DFT results

europium palladium silicide (EuPd$_2$Si$_2$) (No. 139) | DFT-HSE06 (remark: the same as without the splitting, since it is a metal in HSE06) | highest zone-center phonon frequency with LO-TO splitting: 331 cm-1
cesium lutetium sulfide (CsLu$_7$S$_{11}$) (No. 64) | PBE0 | computed energy gap: 3.62 eV
iron(III) selenite (No. 176) | vdW-DF2 | cell length a: 8.094 Å | unit-cell edge length c: 7.593 Å; vs measured: a = 7.872, c = 7.326 Å (single crystal, single-crystal X-ray diffraction)
Bi$_2$I$_4$O$_{13}$ (No. 19) | revPBE | cell length a: 6.320 Å | lattice parameter b: 12.800 Å | unit-cell edge length c: 17.496 Å; vs measured: a = 5.683, b = 12.394, c = 16.849 Å (163 K, diffraction, on the paper's own axes)
filled skutterudite LaFe$_4$Sb$_{12}$ | BEEF-vdW | Fe spin moment: 0.39 μ_B
B1 rubidium fluoride | HSEsol | Debye temperature θ$_D$: 231 K; vs measured: Debye temperature 228 K
tetragonal tungsten silicide | optB86b-vdW | elastic stiffness constant C$_{33}$: 534 GPa | elastic stiffness constant C$_{44}$: 200 GPa | elastic stiffness constant C$_{66}$: 203 GPa; vs measured: C33 552.3 GPa, C44 211.6 GPa, C66 217.5 GPa
elpasolite caesium sodium bismuth chloride | HSE06, corrected for spin-orbit coupling | computed E$_g$^dir: 4.01 eV
Sr2AlNbO6 (Fm-3m) | PBE0 | ε$_{inf}$: 4.00
disodium peroxide (No. 189) | HSEsol | atomic volume: 11.9 Å^3/atom; vs measured: volume 12.40 Å³/atom (diffraction)
cesium mercury tin sulfide (Cs$_2$HgSn$_3$S$_8$) (No. 19) | r2SCAN+D3 | cell length a: 7.699 Å | lattice parameter b: 12.301 Å | unit-cell edge length c: 17.987 Å; vs measured: a = 7.667, b = 12.341, c = 17.901 Å (293 K, diffraction, on the paper's own axes)
tetragonal barium dicarbide (No. 139) | B3LYP | formation energy from the elements: -0.19 eV/atom; vs measured: formation enthalpy -18 kcal/mol, or -0.26 eV/atom (298 K)